{"compound": "Zn4AuPt2", "space_group": "R-3m, #166", "method": "DFT (r2SCAN)", "V/N [Å3/atom]": 15.7}
{"compound": "LiNi2O4", "space_group": "Imma", "method": "r2SCANh", "V/N [Å3/atom]": 9.1}
{"compound": "Rh5B2", "space_group": "C2/c, #15", "method": "DFT (r2SCAN)", "V/N [Å3/atom]": 11.7}
{"compound": "SrPdTeO6", "space_group": "P312", "method": "hybrid DFT (HSE06)", "V/N [Å3/atom]": 14.0}
{"compound": "Cu2YGe2", "space_group": "I4/mmm, #139", "method": "DFT (r2SCAN)", "V/N [Å3/atom]": 16.7}
{"compound": "HfMgN2", "space_group": "I4_1/amd, #141", "method": "r2SCAN+rVV10", "V/N [Å3/atom]": 11.1}
{"compound": "BiTl2Au", "space_group": "Cmcm, #63", "method": "vdW-DF-cx", "V/N [Å3/atom]": 27.9}
{"compound": "B1 CaPo", "method": "DFT (r2SCAN)", "V/N [Å3/atom]": 35.0}
{"compound": "InRu4Zr3", "space_group": "Im-3m, #229", "method": "DFT (r2SCAN)", "V/N [Å3/atom]": 16.9}
{"compound": "kesterite SnZnCu2Se4", "space_group": "I-4, #82", "experimental value": "SnZnCu2Se4 (I-42m): volume 22.93 Å³/atom (diffraction)", "method": "r2SCAN+rVV10", "V/N [Å3/atom]": 22.8}
{"compound": "ZnMgO2", "space_group": "P3m1, #156", "method": "B3LYP", "V/N [Å3/atom]": 12.1}
{"compound": "Pb4Pd15Hf", "space_group": "P4/mmm, #123", "method": "DFT (r2SCAN)", "V/N [Å3/atom]": 16.7}